First-principles data

formula  symmetry  system  observed  theory  remark  result
lithium thallium fluoride LiTl4F5  I4/m, tetragonal  -  -  optB86b-vdW  -  calculated largest spacing between adjacent energy levels near the Fermi level 2.399 eV; calculated energy gap between occupied and unoccupied states 2.399 eV
strontium aluminum vanadium oxide SrAlVO5  C2/c, monoclinic  neutral vanadium antisite on the strontium site, 32-site supercell  -  r2SCAN+D3(BJ)  doubtful  calculated largest spacing between adjacent energy levels near the Fermi level 1.843 eV
Ba7Sb4O  C2/m  -  -  DD-RSH-CAM  -  calculated largest spacing between adjacent energy levels near the Fermi level 1.805 eV; calculated energy gap between occupied and unoccupied states 1.805 eV
Al4In2As3Sb3  P3m1, trigonal  -  -  HSE06  -  calculated largest spacing between adjacent energy levels near the Fermi level 0.420 eV; calculated energy gap between occupied and unoccupied states 0.420 eV
mercury monoxide  C2/c, monoclinic  -  HgO (montroydite, Pnma): band gap 1.9 eV  LDA  -  calculated largest spacing between adjacent energy levels near the Fermi level 1.212 eV; calculated energy gap between occupied and unoccupied states 1.212 eV
brownmillerite C2A  -  substitutional phosphorus impurity at the oxygen site (site 3 of 3), 1-in-20 replacement  -  PBEsol  -  calculated largest spacing between adjacent energy levels near the Fermi level 2.447 eV; calculated energy gap between occupied and unoccupied states 0.454 eV
yttrium scandium indium selenide YSc2In3Se6  C2/m, monoclinic  -  -  HSE06  -  calculated largest spacing between adjacent energy levels near the Fermi level 0.803 eV; calculated energy gap between occupied and unoccupied states 0.803 eV
LaNbO4  I41/a  Re substituting for Nb, 1 in 8  LaNbO4 (C2/c): optical gap 4.35 eV (from a fit that allows for excitons, at an unstated temperature, by diffuse reflectance, on a powder)  DD-RSH-CAM  doubtful  calculated largest spacing between adjacent energy levels near the Fermi level 4.074 eV